First-principles data

rhombohedral Zn15Eu2Ge2 (R-3m) / PBE+U / total magnetic moment per atom 0.0 μ_B/atom
L11 PtCo (R-3m), spins antiparallel between neighbouring (0001) planes / DFT (PBE) / total magnetic moment per atom 0.0 μ_B/atom [experiment: PtCo (CuAu type, P4/mmm): saturation moment per atom 1 μB (0 K, ordered state)]
monoclinic Ni2MnLi6O6 (C2/c) / r2SCAN meta-GGA / total magnetic moment per atom 0.0 μ_B/atom
trigonal CuNiCo (P3m1) / SCAN / total magnetic moment per atom 0.8 μ_B/atom
cubic Mn3PF12 (Im-3m) / r2SCAN meta-GGA / total magnetic moment per atom 0.9 μ_B/atom
CoPd (Pmm2), spins ferromagnetic / DFT (PBE) / total magnetic moment per atom 1.1 μ_B/atom [experiment: CoPd (alloy, Fm-3m): saturation moment per atom 1.165 μB (magnetic induction)]
rhombohedral NiPt (R-3m) / revTPSS / total magnetic moment per atom 0.5 μ_B/atom [experiment: NiPt (disordered, Fm-3m): saturation moment per atom 0.25 μB (disordered, vibrating sample magnetometer)]
Pd3Fe (I4/mmm) / rSCAN / total magnetic moment per atom 1.0 μ_B/atom [experiment: Pd3Fe (Pm-3m): saturation moment per atom 1.1 μB (magnetic induction)]
MnRhGe (P-62m) / DFT (PBEsol) / total magnetic moment per atom 1.3 μ_B/atom
Cs2Ti4Cr2O13 (C2/m) / PBE+U / total magnetic moment per atom 0.2 μ_B/atom
nickel / DFT-LDA / total magnetic moment per atom 0.6 μ_B/atom [experiment: saturation moment per atom 0.61 μB (fcc, 298 K)]
monoclinic MnNaCs2F6 (C2/m) / PBE+U / total magnetic moment per atom 0.4 μ_B/atom